{"compound": "ThCr2Si2-type NpCo2Si2", "method": "DFT (LDA)", "remark": "not the ground state", "magnetization M [Bohr magnetons per atom]": 0.7}
{"compound": "1T-VSe2", "space_group": "P-3m1", "experiment": "a = 3.352 Å", "method": "rVV10", "unit-cell edge length a [angstrom]": 3.415, "cell parameter along the c axis [angstrom]": 6.179, "mass per unit volume [g/cc]": 5.559, "avg. NN distance rNN [angstrom]": 2.519, "shortest V–neighbor distance in the first coordination shell [angstrom]": 2.519, "longest V bond length in the first coordination shell [angstrom]": 2.519}
{"compound": "UIrGa5", "space_group": "P4/mmm", "system": "+0.5% uniaxial deformation along [100]", "experiment": "unstrained UIrGa5 (P4/mmm): a = 4.317, c = 6.745 Å (diffraction)", "method": "DFT-r2SCAN", "cell parameter along the c axis [angstrom]": 6.664, "mass per unit volume [g/cc]": 10.39, "avg. NN distance rNN [angstrom]": 2.655, "shortest U–neighbor distance in the first coordination shell [angstrom]": 2.930, "longest U bond length in the first coordination shell [angstrom]": 3.332, "average Poisson strain [%]": -0.096}
{"compound": "ScNb3C2P2", "space_group": "P3m1", "system": "uniaxial strain ∥ [1-100]: +1%, transverse dimensions constant", "method": "DFT-HSE06", "density of states within about 0.2 eV of the Fermi energy [states/eV per atom]": 0.190, "strain energy [meV atom⁻¹]": 1.443, "uniaxial stress (+ tensile, − compressive) [GPa]": 3.442}
{"compound": "ordered AlAs0.875Sb0.125", "space_group": "I-42m", "method": "MACE-MPA-0 (machine-learned potential)", "C44 [GPa]": 46.41, "isotropic Poisson ratio (VRH)": 0.314, "Vickers hardness (empirical model) [GPa]": 5.011, "vL (polycrystal) [km s⁻¹]": 5.726, "polycrystalline transverse sound velocity [km s⁻¹]": 2.985, "Debye temperature derived from elastic moduli [K]": 344.6}
{"compound": "ordered W0.75Mo0.25O3", "space_group": "I4mm", "system": "at 3 gigapascals", "method": "mTASK", "remark": "doubtful", "electron effective mass [m₀]": 0.28}
{"compound": "Cs2NaNbOF5", "space_group": "I4mm", "system": "-0.5% uniaxial deformation along [110]", "method": "DFT-PBEsol", "atomic volume [Å^3/atom]": 17}
{"compound": "Ba2TiTaO6", "space_group": "Fm-3m", "system": "at 4.5 GPa", "method": "PET-OMAD-S (machine-learned potential)", "atomic volume [Å^3/atom]": 13}